Computed values

Formula  Space group  Method  Result  experiment
Gd3Si2S8Br  C2/c  DFT-HSE06  computed smallest direct gap 3.47 eV  -
Sr2Eu2P2O  I4/mmm  DFT-HSE06  computed smallest direct gap 0.52 eV  -
EuCd2As2  P-3m1  DFT-HSE06  computed smallest direct gap 0.47 eV  -
Na2CaMgF6  P21/c  DFT-HSE06  computed smallest direct gap 9.07 eV; computed fundamental gap including spin–orbit effects 9.06 eV  -
CuAsTeO6  P-31c  DFT-HSE06  computed smallest direct gap 0.30 eV; computed fundamental gap including spin–orbit effects 0.28 eV; computed minimum direct band gap with spin-orbit coupling 0.28 eV  -
Li2MgHfSe4  P2/m  DFT-HSE06  computed smallest direct gap 1.53 eV; computed fundamental gap including spin–orbit effects 1.38 eV; computed minimum direct band gap with spin-orbit coupling 1.38 eV  -
NaHF2  I4/mcm  DFT-r2SCAN  computed smallest direct gap 8.15 eV  -
Ba3MgTiWO9  P63mc  DFT-HSE06  computed smallest direct gap 4.34 eV; computed fundamental gap including spin–orbit effects 4.29 eV; computed minimum direct band gap with spin-orbit coupling 4.29 eV  -
SrNiPuO6  C2/c  DFT-HSE06  computed smallest direct gap 2.41 eV  -
Cs2LiFeBr6  Fm-3m  r2SCAN+U+rVV10  computed smallest direct gap 1.53 eV  -
CuInS2  R3m  DFT-HSE06  computed smallest direct gap 1.19 eV; computed fundamental gap including spin–orbit effects 1.07 eV  CuInS2 (I-42d): band gap 1.53 eV (bulk), band gap 1.5 eV (optical absorption and thermoreflectance)
Rb2CdP2S6  P21/c  DFT-HSE06  computed smallest direct gap 3.97 eV; computed fundamental gap including spin–orbit effects 3.90 eV  -
LiLa2TcO6  P21/c  DFT-HSE06  computed smallest direct gap 1.52 eV  -
CaYBiSe4  P2/m  DFT-HSE06  computed smallest direct gap 2.01 eV; computed fundamental gap including spin–orbit effects 1.63 eV; computed minimum direct band gap with spin-orbit coupling 1.95 eV  -
Zr2NiRuSb2  I-42d  DFT-HSE06  computed smallest direct gap 1.13 eV; computed fundamental gap including spin–orbit effects 0.83 eV; computed minimum direct band gap with spin-orbit coupling 1.12 eV  -
C15H19AgBrN3O  P-1  DFT-HSE06  computed smallest direct gap 3.80 eV; computed fundamental gap including spin–orbit effects 3.78 eV  -